Calculated properties

NbSeCl [P-3m1] | HSE | calculated direct band gap 1.67 eV
Ra2Rh5B4 [Fmmm] | LDA | TD-DFT optical penetration depth δp at λ = 30.4 nm 21.2 nm | TD-DFT optical penetration depth δp at λ = 58.4 nm 5.6 nm | TDDFT reflectance at 30.4 nm 0.82 % | TDDFT reflectance at 58.4 nm 20.3 %
SrSc2S4 [P2/m] | r²SCAN | net magnetic moment μ 0.00 μB per atom
Ge2Pd2Th [I4/mmm, tetragonal] | GGA-PBEsol | intrinsic resistivity at 300 K 22.1 μΩ cm
O2Zr [P-421m, tetragonal] | HSE | calculated direct band gap 4.89 eV; vs observed: O2Zr (monoclinic, P21/c): smallest direct gap 5.3 eV (electron energy loss spectroscopy)
Ge2O12TiZr3 [C2, monoclinic] | r²SCAN | net magnetic moment μ 0.00 μB per atom
CSi3Zr5 [P63/mcm, hexagonal] | r²SCAN | calculated energy band gap 0.00 eV
Ca4Ge6Pd7 [Im-3m, cubic] | PBEsol, Reuss's bound at 300 K | Reuss-averaged bulk modulus at 300 K (PBEsol) 83.5 GPa
Hg5Mg3Sr2 [P4/mbm, tetragonal] | r²SCAN | mass per unit volume 8.32 g/cc | formation energy ΔEcp relative to the most competing phases 91 meV per atom | atomisation energy per atom 1.44 eV atom⁻¹ | electronic density of states at the Fermi level N(EF) 0.42 per eV per atom
GeMgNiZn [F-43m, cubic] | r²SCAN | average volume per atom 14.2 Å³/atom
As2Au2Cs3Cu [C2/m, monoclinic], gap: HSE06, wavelength: 589, thickness: 500 | r2SCAN with independent particles and HSE06's gap | spread in the absorption edge across light polarizations 0.06 eV | absorption coefficient at 589 nm 2.51 per μm | theoretical maximum solar cell efficiency for a film 500 nm thick 22.1 % | ion-clamped dielectric constant within the independent-particle approximation (IPA) 7.01
CFO3RbSr [P-6m2, hexagonal], wavelength: 1064 | crystal optics for second-harmonic generation (PBE's bands, shifted to HSE06's gap) | birefringence at a wavelength of 1064 nm 0.094 | minimum phase-matchable second-harmonic wavelength λSH 216 nm